Ga2TeS2 [I41md] by HSE06 → calculated least direct gap 3.17 eV, calculated band gap with spin-orbit coupling 2.94 eV
VCr8Cu7O32 [P-1] by r2SCAN+U → bulk modulus 85 GPa
θ-tantalum nitride, isolated Pt impurity by r2SCAN → heat of solution of Pt 3.49 eV, heat of solution of Pt at saturation 3.98 eV, change of volume by one atom of Pt 2.0 Å³
BeHg3Te4 [I-42m] by r2SCAN+rVV10 → formation energy -0.22 eV/atom
Sn3In8Cd4MnAs16 [I-4m2] by r2SCAN+rVV10 → density 5.60 g/cm³, energy above competing phases 42 meV/atom, cohesive energy 3.04 eV/atom, states at Fermi level 0.14 per eV per atom
Ni2LaSi2 [I4/mmm], (112) face by r2SCAN (remark: on (112), with the saddle 0.35 eV below the gas) → barrier to splitting gaseous H2O in r2SCAN 0.00 eV
Ca7Ag16CuSe16 [Cm] by HSEsol → net magnetic moment 0.00 μB/atom
Ga4Co5Tc [P4/mmm] by r2SCAN → net magnetic moment 0.45 μB/atom
Pd6FeTa [P4/mmm] by r2SCAN → density 12.27 g/cm³, energy above competing phases -16 meV/atom, cohesive energy 4.99 eV/atom, states at Fermi level 0.35 per eV per atom
In4CdAs4Se [R3m] by r2SCANh → calculated least direct gap 0.54 eV, density 5.57 g/cm³, energy above competing phases 8 meV/atom
ordered Sn0.25Ge0.75 [P-4m2] by r2SCAN → share of the equilibrium shape on {001} 0.0 %
Heusler FeCo2Ge by r2SCAN+rVV10 → energy of the cheapest swap of two unlike atoms 0.86 eV
Sc5AsSe5 [C2/m] by r2SCAN → density 4.78 g/cm³, energy above competing phases -3 meV/atom, cohesive energy 5.14 eV/atom, states at Fermi level 0.34 per eV per atom
Bi2Te4O11 [P21/c] by r2SCAN → formation energy -1.17 eV/atom
RhSr [R-3m] by r2SCAN → volume 33.1 Å³/atom
Ni4Mg8Ca [I4/mmm], (100) face, non-spin-polarized by r2SCAN → surface energy 0.71 J/m2
MgCrTiP3O12 [R3c] by r2SCAN+U+rVV10 → shear modulus 71 GPa, Young's modulus 183 GPa
AlB2-type TaB2 [P6/mmm], (10-11) surface by the study of adsorption in HSE06+D4 (starting from r2SCAN's structures) → adsorption energy of H by HSE06+D4 -0.12 eV
Ag3Cu4 [I4/mmm] by r2SCAN → density 9.82 g/cm³, energy above competing phases 57 meV/atom, cohesive energy 3.40 eV/atom, states at Fermi level 0.29 per eV per atom
Ag8Hg3Ge4WO16 [P1], (1-10) face by r2SCAN (remark: perhaps lowered by a distortion) → surface energy 0.20 J/m2
rhombohedral lanthanum tungsten nitride, start: r²SCAN by G₀W₀@r2SCAN → least direct gap by G0W0 from r2SCAN 2.13 eV, excess of the least direct gap over the band gap by G0W0 from r2SCAN 0.18 eV; vs experimental value: smallest direct gap = 2.2 eV (powder)
B2 MgAu [Pm-3m] by RPA on RPBE's orbitals, for r2SCAN's lowest face → surface energy by the RPA 1.11 J/m²
Sc2Se2O10Te [P21/c] by r2SCAN+rVV10 → volume 14.4 Å³/atom; vs experimental value: volume = 14.64 Å³/atom (298 K, diffraction)
Sc5C2N2 [R-3m], (0001) face by r2SCAN → work function 4.44 eV